Q: What does r²SCAN give for V3Ti (space group P4/nmm)?
A: The computed band gap is 0.00 eV.

Q: What does r²SCAN give for TiFe (space group Pm-3m)?
A: The mean formation energy of a set of vacancies is 1.84 eV.

Task: estimate the r2SCAN+U result for Cu8SrBa15O24 (space group C2).
Answer: bulk elastic modulus 92 GPa

Task: estimate the r²SCAN result for CdAuSb (space group F-43m).
Answer: ρ 9.94 g/cm3, ΔE vs. competing phases 8 meV per atom, E_coh per atom 2.48 eV per atom and density of states at the Fermi level 0.24 per eV per atom

Q: What does r²SCAN give for interstitial F in Sc2Zr3N4 (space group P-3m1)?
A: The net cell magnetic moment change ΔM for one added F atom is -3.7 Bohr magnetons.

Task: estimate the r²SCAN result for the (0001) Mo4Ta3Ti2 surface (space group P-3m1).
Answer: surface energy γ 2.80 J/m²

Task: estimate the HSE result for Zr4BaS8 (space group R-3m).
Answer: computed band gap 0.00 eV

Q: What does r²SCAN give for PtRbSi (space group Cmce)?
A: The bulk elastic modulus is 49 GPa.

Q: What does HSE06+D3 give for Tl2TeO2F4 (space group C2/m)?
A: The magnetic moment per atom is 0.00 μ_B/atom.

Task: estimate the r²SCAN result for Co13Fe2 (space group C2/m).
Answer: average volume per atom 10.9 Å^3/atom

Task: estimate the DD-RSH-CAM with spin-orbit coupling result for In3AsSe3 (space group Cm).
Answer: computed band gap 1.15 eV

Task: estimate the HSE result for UK2O4 (space group I4/mmm).
Answer: computed band gap 3.92 eV

Q: What does r2SCAN+rVV10 give for In2Ba5O2 (space group Amm2) (nonmagnetic calculation)?
A: The E_form is -1.42 eV per atom.

Task: estimate the DD-r2SCANH with spin-orbit coupling result for AlCd2AgSe4 (space group I-42m).
Answer: computed band gap 2.15 eV

Q: What does r²SCAN give for the (001) NbZr surface (space group P4/nmm)?
A: The surface energy γ is 1.30 J/m².

Q: What does r²SCAN give for Al2CoMn2B2 (space group Cmmm)?
A: The largest atomic magnetic moment is 2.34 Bohr magnetons, the saturation magnetisation μ_0M_s is 0.00 T and the absolute spin polarisation at the Fermi level is 0.00 %.

Task: estimate the HSE result for Ag2CdC2O6 (space group R-3).
Answer: computed minimum direct energy gap 3.61 eV, computed electronic band gap Eg with SOC included 3.01 eV, ρ 5.40 g/cm3 and ΔE vs. competing phases 26 meV per atom

Task: estimate the r2SCAN+rVV10 result for Zn16Cu7Hf6 (space group Fm-3m).
Answer: average volume per atom 14.4 Å^3/atom

Task: estimate the r2SCAN+U+rVV10 result for LaVO3 (space group Pnma).
Answer: largest atomic magnetic moment 1.49 Bohr magnetons, saturation magnetisation μ_0M_s 0.00 T and lowest energy among non-FM spin configurations, referenced to FM -25 meV per magnetic atom
In experiments on LaVO3 (Pnma), the ordered moment is 1.3 μB (distorted perovskite, for V, neutron scattering).

Q: What does G0W0 from r2SCAN give for hafnon (HfSiO4)?
A: The computed direct–fundamental quasiparticle gap difference (G₀W₀, electron–hole interaction neglected) is 0.37 eV.

Task: estimate the HSE result for Ga2Ca2Se2S3 (space group P1).
Answer: computed minimum direct energy gap 2.96 eV, ρ 3.46 g/cm3 and ΔE vs. competing phases 143 meV per atom

Task: estimate the r2SCAN+rVV10 result for B2CS (space group P-4m2).
Answer: E_form -0.21 eV per atom

Task: estimate the learned potential, on a structure that it relaxed and DFT didn't result for the (111) FeCo2Ge surface (space group P4/mmm) (slab: large).
Answer: E_ads(C) from an ML potential on its own relaxed geometry without DFT relaxation 2.43 eV, E_ads(O) from an ML potential on its own relaxed geometry without DFT relaxation 0.03 eV and carbon adsorption energy minus oxygen adsorption energy from a machine-learning force field (MLFF), on an MLFF-optimised structure not optimised by DFT 2.399 eV

Task: estimate the r²SCAN result for InSc2Te4 (space group Cmcm).
Answer: magnetic moment per atom 0.00 μ_B/atom